Calculated properties

Q: What does r2SCAN+rVV10 give for monoclinic CoTaTe2 (P2_1/c, no. 14)?
A: The magnetic moment per atom is 0.00 μB per atom.

Task: estimate the HSE06 result for orthorhombic TlSrLuO4 (Pnma, no. 62).
Answer: theoretical min. direct gap 3.06 eV

Task: estimate the PBEsol result for the InAs-on-GaInSb2 stack (GaInSb2 strain +0.25%, cation-first sequence).
Answer: abs(ε_barrier) 4.01 %

Q: What does PBE give for the (111) surface of Pt2Ga (Fm-3m)?
A: The surface energy per unit area is 1.33 J m⁻².

Q: What does r²SCAN give for rhombohedral SrCaHg2O4 (R-3m, no. 166)?
A: The magnetic moment per atom is 0.00 μB per atom.

Task: estimate the r2SCAN+rVV10 result for tetragonal ordered Ba0.5Sr0.5F2 (P4/nmm, no. 129).
Answer: hole self-trapping energy 1.88 eV and self-trapped hole level depth 4.54 eV

Task: estimate the r²SCAN result for a (112)-oriented surface of orthorhombic Pd4PbBi2P (Imm2, no. 44).
Answer: surface energy per unit area 0.67 J m⁻²

Task: estimate the HSE06 result for Si(111) functionalized with 1/3 ML each of CH3, H and SH under +1% strain.
Answer: χ 3.86 eV

Task: estimate the PBEsol result for Si: the Si(001) surface with 3 F added, structure 6307ec.
Answer: energy relative to the initial configuration -2.00 eV

Experimentally, BaFeO3 (cubic perovskite, Pm-3m) has a saturation moment per atom of 0.7 μB (powder, in a saturating field, magnetisation).
Task: estimate the r2SCAN+U result for rhombohedral BaFeO3 (R3m, no. 160).
Answer: maximum atomic magnetic moment μ_max 3.77 μ_B, magnetization 0.00 T and energy gain of the FM state over the most stable alternative spin configuration -63.2 meV per magnetic atom

Q: What does r2SCAN+U give for tetragonal CsCo2O4 (I-4, no. 82)?
A: The E_f is -1.17 eV per atom.

Task: estimate the r2SCAN+rVV10 result for orthorhombic GaTeCl (Pnnm, no. 58).
Answer: electron density-of-states effective mass 1.43 mₑ, lightest principal electron mass 0.20 mₑ, electron effective mass in the heaviest direction 3.72 mₑ, vertical energy gap from the conduction band edge to the next band up 0.15 eV, DOS effective mass md* for holes 0.72 mₑ and mh* along the lightest direction 0.20 mₑ

Q: What does r2SCAN+rVV10 give for tetragonal Zr5Te4 (I4/m, no. 87)?
A: The crystallographic density Dx is 7.12 g/cm³, the E_compound − E_competing phases is -7 meV atom⁻¹, the atomisation energy per atom is 5.42 eV per atom and the DOS(EF) is 0.62 per eV per atom.

Task: estimate the r2SCAN+rVV10 result for orthorhombic BaAuP (Cmcm, no. 63).
Answer: crystallographic density Dx 7.42 g/cm³, E_compound − E_competing phases 49 meV atom⁻¹ and atomisation energy per atom 4.19 eV per atom

Task: estimate the r2SCAN+rVV10 result for scheelite-type thallium pertechnetate.
Answer: crystallographic density Dx 5.90 g/cm³, E_compound − E_competing phases -125 meV atom⁻¹ and atomisation energy per atom 4.87 eV per atom

Q: What does PET-MAD give for the (10-13) surface of W4TcP5 (P-6m2)?
A: The energy of the N2 dissociation transition state, optimised and evaluated with a machine-learned interatomic potential is 0.26 eV, the non-dissociative N2 adsorption energy for structures optimised and evaluated with a machine-learning interatomic potential is -1.62 eV and the co-adsorption energy of neighbouring N2 fragments from a machine-learning interatomic potential at its own optimised geometries is -0.75 eV.

When ScNi5 (P6/mmm) is measured, the volume is 12.34 Å³/atom (diffraction).
Task: estimate the r²SCAN result for hexagonal ScNi5 (P6/mmm, no. 191).
Answer: volume per atom 12.5 Å^3/atom

Task: estimate the r²SCAN result for AcCuSe2 (P21/c).
Answer: E_f -1.55 eV per atom

Q: What does PBEsol give for HfO2: monoclinic HfO2 with 3 C and 1 Ti added, and 1 Hf and 1 O removed, in charge state +2, structure 5541a7?
A: The energy relative to the initial configuration is -0.37 eV.

Q: What does r²SCAN give for tetragonal Nb3Os (P4/mmm, no. 123)?
A: The E_f is -0.28 eV per atom.

Task: estimate the r2SCAN+D4 result for monoclinic AuOF (P2_1/c, no. 14).
Answer: E_f -0.62 eV per atom

Q: What does PBE give for a (0001)-oriented surface of hexagonal BaY2Au3Si3 (P-6m2, no. 187)?
A: The work function φ is 1.52 eV.

Task: estimate the r2SCAN+rVV10 result for SrIr2Ge2 (I4/mmm).
Answer: crystallographic density Dx 10.93 g/cm³, E_compound − E_competing phases -113 meV atom⁻¹, atomisation energy per atom 5.77 eV per atom and DOS(EF) 0.24 per eV per atom

Q: What does PBE0 give for orthorhombic thulium borate (TmBO3) (Cmcm, no. 63) (remark: 4f levels left out)?
A: The DFT-PBE0 energy gap Eg is 8.18 eV.